First-principles data

According to rev-vdW-DF2, GeBi2Te4 in R-3m has an atomic volume of 32.5 A^3/atom. Measurements on GeBi2Te4 (R-3m) find a volume of 29.61 Å³/atom (diffraction).